* Cs3BiBr6 [P42/m]: hybrid DFT (HSE06) calculated bandgap energy 4.23 eV
* Ag2PbInBr8 [P2/m]: hybrid DFT (HSE06) calculated bandgap energy 0.00 eV
* paraelectric LiNbO3 [R-3c]: hybrid DFT (HSE06) calculated bandgap energy 3.94 eV [observed: LiNbO3 (R3c): optical gap 3.83 eV (optical absorption)]
* Sc3GaO6 [R-3]: GW (G0W0@r2SCAN) calculated bandgap energy 7.10 eV
* K2SnP2O7 [P21/c]: hybrid DFT (HSE06) calculated bandgap energy 5.33 eV
* Cs3PdCl7 [P4/mbm]: hybrid DFT (HSE06) calculated bandgap energy 2.19 eV
* rhabdophane-type NdPO4: hybrid DFT (HSE06) (remark: 4f levels left out) calculated bandgap energy 7.02 eV
* Rb3KBe2F8 [P-3m1]: hybrid DFT (HSE06) calculated bandgap energy 8.70 eV